Cu1 Zn2 (space group Fd-3m) was studied in RPBE, where its volume equals 14 Å³/atom.
Within r2SCAN+D3(BJ), Cd1 O2 Sn1 (space group P4/nmm) (under 1 GPa) is found to have a volume of 16 Å³/atom.
ordered Ga0.5Al0.5N (space group Pm) ((100) in-plane biaxial strain of +0.75%) was studied in HSE06@PBE, where its theoretical band gap equals 3.0 eV.
ordered In0.5Al0.5N (space group Cm) ((001) in-plane biaxial strain of -0.8%) was studied in PBE, where its theoretical smallest direct gap equals 1.291 eV. Experiment gives In0.5Al0.5N (alloy, wurtzite, P63mc) an optical gap of 2.56 eV (film, sputtered on sapphire, degenerate n-type 10^20-10^21 cm-3, Burstein-Moss shifted).
Cu3SbS4 (space group I-43m) was studied in MACE-MPA-0 (machine-learned potential), where its lowest optical phonon at the zone centre (negative if imaginary) equals -137.4 cm⁻¹.
Al2 As1 Ga1 Sb2 (space group P3m1) was studied in PBE, where its transverse speed of sound in a polycrystal equals 2.695 km/s and its elastic Debye temperature equals 293.9 K.
YInN2 (space group P3m1) was studied in GW (G0W0@PBE), where its theoretical band gap equals 1.0 eV.
Within PBE, B4 Co4 Er1 (space group P42/nmc) is found to have a volume of 10 Å³/atom.
alpha-GeSe (space group Pnma) was studied in rev-vdW-DF2, where its lattice constant a equals 11.02 Å, its lattice constant b equals 3.888 Å, its lattice constant c equals 4.404 Å, its density equals 5.335 g/cm³, its mean distance to the nearest neighbour equals 2.588 Å and its shortest distance from Ge to another atom equals 2.588 Å. Experimentally, it has a = 10.82, b = 3.85, c = 4.4 Å (diffraction, on the paper's own axes) and a density of 5.6 g/cm³.
A sheet of TaMoSe4 was studied in PBE+rVV10L, where its work function equals 5.4 eV.
Within PBEsol, ordered CdAl1.5Ga0.5S4 (space group C2) ((010) in-plane biaxial strain of +4.5%) (remark: doubtful) is found to have a hole mass (harmonic mean over directions) of 0.965 m_e.
Al2 La1 O6 Ti1 (space group I-42m) was studied in LDA, where its magnetic moment equals 0.1 μB/atom.
ordered Sr0.5Ca0.5RuO3 (space group P4/mmm) was studied in PBEsol, where its magnetic moment equals 0.4 μB/atom.
ordered Sn0.5Ge0.5O (space group Cm) was studied in rev-vdW-DF2, where its lattice constant a equals 4.949 Å, its lattice constant b equals 4.591 Å, its lattice constant c equals 11.66 Å, its density equals 5.598 g/cm³, its mean distance to the nearest neighbour equals 2.055 Å and its β of the conventional cell equals 91.49 °.
Within PBEsol, Al3 As6 Ga2 In1 (space group Pm) (remark: without LO-TO splitting) is found to have a highest zone-center phonon of 363 cm-1.
Co7 Ge6 Hf4 (space group Im-3m) ((110) in-plane biaxial strain of +1.5%) was studied in PET-OMat-S (machine-learned potential), where its energy relative to the unstrained cell equals 6.763 meV/atom and its mean in-plane stress, positive in tension equals 4.956 GPa.